DFT results

r2SCAN+rVV10 run on ThCr2Si2-type RbCo2Se2 in I4/mmm finished: theoretical energy band gap = 0.0 eV
HSEsol run on CuPt-ordered GaP0.5As0.5 in R3m finished: theoretical energy band gap = 1.8 eV [expt.: GaP0.5As0.5 (alloy, F-43m): band gap = 2.0 eV (300 K)]
DFT-r2SCAN run on Ba4H4Se4I3Br in Cm finished: theoretical energy band gap = 3.6 eV
DFT-HSE06 run on eta-Mn3N2 (remark: not the ground state) finished: theoretical energy band gap = 0.0 eV
DFT-HSE06 run on lanthanum aluminum germanide La8Al2Ge in C2/m, (001) face, 20.1 Å thick film finished: theoretical energy band gap = 0.0 eV
r2SCAN+rVV10 run on ScVO3 in Pnma, (001) surface, 7.5 Å film finished: theoretical energy band gap = 0.4 eV
DFT-HSE06 run on IrPt in I41/amd, (001) surface, 15.5 Å film finished: theoretical energy band gap = 0.0 eV
DFT-PBEsol run on Ca4BiTe2I in I4/mmm, (100) surface, 6.3 Å film finished: theoretical energy band gap = 1.4 eV
DFT-r2SCAN run on intermetallic Pt6Ni5Al in C2/m, (100) face, 6.5 Å thick film finished: theoretical energy band gap = 0.0 eV
DFT-HSE06 run on intermetallic SrPt2CuGa in I-4m2, (100) face, 6.3 Å thick film finished: theoretical energy band gap = 0.0 eV
HISS run on Hf3VS2Se6 in Cm, sheet, 2 layers finished: theoretical energy band gap = 0.0 eV
HISS run on SrRuPF in P4/nmm, (100) face, 8.0 Å thick film finished: theoretical energy band gap = 0.0 eV
HSE06+D3 run on cadmium iodide CdI2 in P-3m1, sheet, layer count 3 finished: theoretical energy band gap = 3.3 eV [expt.: bulk CdI2 (phase not stated): band gap = 3.1 eV (bulk)]
DFT-HSE06 run on Sc4ZrRu5 in P4/mmm, (110) surface, 4.5 Å film finished: theoretical energy band gap = 0.0 eV
DFT-PBEsol run on intermetallic Pt2Ni2Cu3Ru in I4mm finished: theoretical energy band gap = 0.0 eV
HSE06+D3(BJ) run on gallium selenide Ga2Se5 in C2/m finished: theoretical energy band gap = 1.8 eV